DFT (PBE) predicts that wurtzite CSn has a mean atomic volume of 16.4 A^3/atom.

DFT (PBEsol) predicts that GeSi [P3m1] has a mean atomic volume of 21.5 A^3/atom.

rigid-ion Morse (force field) predicts that GeO8TiZr2 [Cm] has a mean atomic volume of 13.4 A^3/atom.

GFN1-xTB (tight binding) predicts that Al8As7Sb [Pm] (biaxial ε∥ = +1%, (001) plane) has a mean atomic volume of 22.3 A^3/atom.

SevenNet-l3i5 (machine-learned potential) gives indium gallium aluminum sulfide (InGa2AlS6) [R3] a mean atomic volume of 19.5 A^3/atom.

MACE-MPA-0 (machine-learned potential) gives LiOsSn2O6 [Fm-3m] a mean atomic volume of 12.6 A^3/atom.

r²SCAN+rVV10 gives lanthanum indium nitride (LaInN2) [P4/mmm] (at a pressure of 12 GPa) a mean atomic volume of 14.7 A^3/atom.

GFN1-xTB (tight binding) predicts that titanium vanadium molybdenum nitride (Ti2V3MoN6) [P3m1] (remark: doubtful: it relaxed to a cell whose proportions differ from the given one's by over 8%) has a mean atomic volume of 8.3 A^3/atom.

DFT (r2SCAN) gives zinc-blende BeTe a mean atomic volume of 22.7 A^3/atom.

Measurements on unstrained ZrSiO4 (I41/amd) find a volume of 10.90 Å³/atom (diffraction). PET-OMAD-S+D3(BJ) (machine-learned potential) gives ZrSiO4 [I41/amd] (+1.5% biaxial strain in the (100) plane) a mean atomic volume of 11.0 A^3/atom.

MACE-MPA-0 (machine-learned potential) predicts that C5Nb2Si3 [R3m] has a mean atomic volume of 11.9 A^3/atom.

PET-OMAD-S (machine-learned potential) predicts that O4SiTi [C2] (at a pressure of 12 GPa) has a mean atomic volume of 12.1 A^3/atom.

Measurements on As4Si2Sr3 (C2/c) find a volume of 26.78 Å³/atom (diffraction). DFT (PBEsol) predicts that As4Si2Sr3 [C2/c] has a mean atomic volume of 26.3 A^3/atom.

GFN1-xTB (tight binding) predicts that tantalum tungsten sulfide (TaW3S8) [Pmm2] (biaxial ε∥ = -3%, (010) plane) has a mean atomic volume of 16.0 A^3/atom.

SevenNet-0 (machine-learned potential) predicts that Mg2HfSiO6 [R3] has a mean atomic volume of 10.3 A^3/atom.

Experimentally, SSc (Fm-3m) has a volume of 17.23 Å³/atom (diffraction). WC gives rock-salt SSc a mean atomic volume of 17.1 A^3/atom.

PET-OMat-S (machine-learned potential) predicts that S4SeZn5 [R3m] (+2% [0001] uniaxial strain) has a mean atomic volume of 21.1 A^3/atom.

DFT (PBE) predicts that tantalum niobium silicide (Ta3Nb3Si4) [Amm2] (biaxial ε∥ = -1.6%, (001) plane) has a mean atomic volume of 15.6 A^3/atom.

Stillinger-Weber (force field) predicts that CdZnS2 [P3m1] (+1.5% uniaxial strain along [1-100]) has a mean atomic volume of 22.3 A^3/atom.

As measured, unstrained SrLuCuS3 (Cmcm) has a volume of 21.15 Å³/atom (298 K, diffraction). DFT (PBE) gives strontium lutetium copper sulfide (SrLuCuS3) [Cmcm] (biaxial ε∥ = +3%, (001) plane) a mean atomic volume of 22.4 A^3/atom.

AM05 predicts that chromium molybdenum nitride (CrMoN2) [P-3m1] has a mean atomic volume of 8.8 A^3/atom.

DFT (r2SCAN) gives the Ga-Ta compound GaTa [Cmmm] a mean atomic volume of 16.5 A^3/atom.

Experiment gives O4Sr2Ti (I4/mmm) a volume of 13.58 Å³/atom (diffraction). rigid-ion Morse (force field) predicts that Ruddlesden-Popper O4Sr2Ti [I4/mmm] has a mean atomic volume of 13.8 A^3/atom.

DFT (r2SCAN) gives hafnium zirconium vanadium silicide (Hf2ZrVSi4) [Pmmm] (at a pressure of 12 GPa) a mean atomic volume of 15.2 A^3/atom.